DFT results

Measurements on SnSSe (alloy, P-3m1) find a band gap of 1.59 eV (nanostructure, diffuse reflectance). We ran GW (G₀W₀@PBE) on trigonal SnSSe [P-3m1, #164] and found that its calculated band gap is 1.2 eV.

As measured, SiC (6H, P63mc) has a band gap of 3.02 eV. When hexagonal silicon carbide [P6₃/mmc, #194] is calculated with RPBE, the calculated band gap is 0.0 eV.

We ran PBE on monoclinic W₂Sn₂S₃Se₅ [Pm, #6] and found that its calculated band gap is 0.0 eV.

As measured, MgO (Fm-3m) has a band gap of 7.8 eV. When MgO [Fm-3m] is calculated with PBE+SOC, the calculated band gap is 4.5 eV.

We ran HSE06@PBE on monoclinic BaHf₂O₅ [C2/m, #12] (+2.25% uniaxial strain along [010]) and found that its calculated band gap is 5.0 eV.

We ran PBE on La5AlO9 [R3] and found that its calculated band gap is 3.9 eV.

When Cu2TlGaS4 [I-4] is calculated with PBE0, the calculated band gap is 1.6 eV.

We ran HSE06@PBE on rhombohedral LuInGa₂O₆ [R3, #146] (+1.6% biaxial strain in the (0001) plane) and found that its calculated band gap is 4.1 eV.

We ran PBEsol on tetragonal WMoO₆ [P4mm, #99] (remark: doubtful: the gap is so narrow that the bands may be crossed or inverted) and found that its calculated band gap is 0.0 eV.

We ran r²SCAN on monoclinic ZrPtS₄ [P2/m, #10] and found that its calculated band gap is 0.8 eV.

When tetragonal LaYAl₂O₆ [I-42m, #121] (at 1.5 GPa) is calculated with HSE06+D3(BJ), the calculated band gap is 5.2 eV.

As measured, unstrained ZnS (zinc blende, F-43m) has a band gap of 3.7 eV. We ran PBEsol on zinc-blende ZnS [F-43m, #216] (-1% biaxial strain in the (111) plane) and found that its calculated band gap is 2.1 eV.

When HfZr3Se8 [P-43m] is calculated with PBE0@PBE, the calculated band gap is 2.2 eV.

When monoclinic HfTi₂N₃ [C2/m, #12] (+3% biaxial strain in the (001) plane, other dimensions held) is calculated with PBE, the calculated band gap is 0.0 eV.

We ran optB88-vdW on tetragonal MnPtNi₆ [P4/mmm, #123] and found that its calculated band gap is 0.0 eV.

When tetragonal PZT 50/50 [P4mm, #99] (+0.8% uniaxial strain along [100]) is calculated with PBEsol, the calculated band gap is 2.3 eV.